Calculated properties

crystal, symmetry, system, theory, remark, highest phonon wavenumber at q = 0 (without LO–TO splitting) [cm-1], expt.
GaNbO4 (gallium niobate), F-43m, -, PBEsol, without LO-TO splitting, 1017, -
Fe3Ni, P63/mmc, -, r2SCAN, not the ground state; without LO-TO splitting, 305, -
graphite (carbon), P6_3/mmc, +2.4% [11-20]/[0001] shear strain, r2SCAN+rVV10, doubtful: the differences between the cells may be largely numerical noise or rounding; without LO-TO splitting, 1611, "unstrained C (hexagonal graphite, P63/mmc): highest zone-centre phonon = 1588 cm⁻¹ (infrared spectroscopy)"
Hg2Cd2BeSe5, I-4m2, -, PBEsol, without LO-TO splitting, 448, -
TiPtCuIn, F-43m, -, HSE06, without LO-TO splitting, 207, -
Cd5SSeTe3, R3m, -, r2SCAN, without LO-TO splitting, 270, -
Na2Ag2ThS4, C2/m, -, PBEsol, without LO-TO splitting, 289, -
LuRb3Br6, R-3, -, SevenNet-0 (machine-learned potential), without LO-TO splitting, 158, -